Computed values

We ran DFT-PBEsol on Mo4N2H (space group #160) and found that its bulk modulus K is 329 GPa.

We ran DFT (r2SCAN) on GaAlP2 (gallium aluminum phosphide) (space group #26) and found that its bulk modulus K is 89 GPa.

When NiPd2O3 (space group Cccm) is calculated with r²SCAN+U, the bulk modulus K is 171 GPa.

When Sr3AgHClF3 (space group Imm2) is calculated with DFT (r2SCAN), the bulk modulus K is 30 GPa.

When LaPdBi (space group F-43m) is calculated with DFT (r2SCAN), the bulk modulus K is 76 GPa.

We ran DFT (r2SCAN) on corundum-type In2O3 (space group #167) and found that its bulk modulus K is 176 GPa. When it is measured, the bulk modulus is 176 GPa (powder, room-temperature X-ray diffraction in a diamond anvil cell).

We ran r²SCAN+rVV10 on Mg3Cd5Se16 (magnesium cadmium selenide) (space group #148) and found that its bulk modulus K is 59 GPa.

We ran r²SCAN+rVV10 on Sb3AsSe5S (space group #156) and found that its bulk modulus K is 36 GPa.

When cubic SnO2 (space group #205) is calculated with r²SCAN+rVV10, the bulk modulus K is 235 GPa. Experiment gives it a bulk modulus of 246 GPa (powder, multi-anvil X-ray diffraction).

When Ag2CdNiO4 (space group P2/c) is calculated with r²SCAN+U, the bulk modulus K is 131 GPa.

When alpha-KrF2 is calculated with r²SCAN+rVV10, the bulk modulus K is 18 GPa.

We ran r²SCAN+rVV10 on K3W2O7 (potassium tungsten oxide) (space group #139) and found that its bulk modulus K is 124 GPa.